Simulation summary

DFT-LDA run on beta-K2SO4-type O4SeTl2 (remark: it relaxed far from the starting structure) finished: modulus of elasticity in shear (isotropic) = 9.76 GPa, Young's modulus (isotropic average) = 27.0 GPa, polycrystalline Poisson's ratio ν = 0.384, single-crystal elastic constant C11 = 45.7 GPa, single-crystal elastic constant C12 = 27.0 GPa, single-crystal elastic constant C13 = 35.8 GPa
B3LYP run on ceria (CeO2) finished: modulus of elasticity in shear (isotropic) = 75.3 GPa, Young's modulus (isotropic average) = 200 GPa, polycrystalline Poisson's ratio ν = 0.326, single-crystal elastic constant C11 = 373 GPa, single-crystal elastic constant C12 = 100 GPa, single-crystal elastic constant C13 = 100 GPa [experimental value: shear modulus 82.7 GPa (cubic fluorite, ceramic, ultrasonic shear sound speed and XRD density), Young's modulus 200 GPa (ceramic, 297 K), Poisson's ratio 0.3 (fluorite), C11 403 GPa (fluorite, single crystal, 298 K), C12 105 GPa (Brillouin scattering)]